Crystal  Symmetry  Case  expt.  Method  Result
ZrBa$_{6}$S$_{8}$  #225  -  -  HSE06  theoretical E$_{gap}$ 3.2 eV
Cd2ZnSe3  Cmc21  -  Cd2ZnSe3 (alloy, P63mc): band gap 1.99 eV (295 K, photoluminescence)  HSE06  theoretical E$_{gap}$ 1.8 eV
(NH4)2Ni(H2P2O7)2·2H2O  P-1  -  -  r2SCAN+U+rVV10  ΔE$_{f}$ -1.5 eV atom⁻¹
Pt$_{3}$U  #194  spin polarization neglected  Pt3U (hexagonal, P63/mmc): bulk modulus 208 GPa (adiabatic, approximate)  r2SCAN  incompressibility 222 GPa
SnLiSe$_{2}$  #8  -  -  r2SCAN+rVV10  V/N 26 Å³/atom
gamma-sodium tetrahydridoborate  -  -  -  HSE06  theoretical smallest direct band-gap energy E$_{g}$,dir 7.85 eV
ZnNi$_{3}$Ti$_{2}$  #164  (10-14) facet, spin polarization neglected  -  PBEsol  WF 4.3 eV
Tutton salt K$_{2}$Cu(SO$_{4}$)$_{2}$·6H$_{2}$O  -  -  -  r2SCAN+U+rVV10  shear elastic modulus 12 GPa; Young's modulus (Y) 32 GPa
GaSr$_{2}$LiAs$_{2}$F$_{2}$  #115  -  -  AMSET (on r2SCAN's bands)  electron mobility μ$_{n}$ in the solar cell 91.9 cm² V⁻¹ s⁻¹; hole mobility μ$_{p}$ in the solar cell 17.6 cm² V⁻¹ s⁻¹
anti-Ruddlesden-Popper Ca$_{4}$Sb$_{2}$O  #139  -  -  diffusion Monte Carlo on cohesion (with LDA's fixed nodes)  DMC cohesive energy 4.00 eV atom⁻¹
Sr5(BO3)3Br  C2221  -  -  PBE0  theoretical smallest direct band-gap energy E$_{g}$,dir 6.45 eV; density 4.27 g cm⁻³; energy above the lowest-energy combination of other phases 11 meV per atom
FeCo3Al2  P-3m1  (10-13) surface  -  r2SCAN  WF 4.6 eV